According to r²SCAN, Mg14ZnBi (Amm2) has a permittivity at 633 nm (ε1) of -31 and a permittivity at 633 nm (ε2) of 16.

At the r²SCAN level, Fe2Ni (Immm) shows an interband ε2 (3 eV) of 14 and an interband ε2 (5 eV) of 5.9.

According to r2SCAN+rVV10, KPbBiSe3 (P2_1/m) has a formation energy of -0.83 eV per atom.

According to r²SCAN, MnFe8 (I4/mmm) has a net magnetic moment of 1.88 μB per atom.

According to r²SCAN, Co2NiRh (I4/mmm) has a net magnetic moment of 1.43 μB per atom.

According to r2SCAN+rVV10, Zn4InSe5 (R3m) has a log moment slope with log volume of 0.10 and a hydrostatic bulk modulus of 57.9 GPa.

According to r2SCAN+rVV10, ordered Cs0.5K1.5TlBr3 (C2/m) has an energy above hull of 28 meV/atom, a cohesive energy of 3.05 eV/atom, a density of 4.23 g/cm³ and a formation energy with spin-orbit coupling of -1.592 eV/atom.

According to r2SCAN+rVV10, C9H9BrO3 (P2_1) has a volume of 10.2 Å³ per atom. Experiment gives C9H9BrO3 (P21) a volume of 11.11 Å³/atom (298 K, diffraction).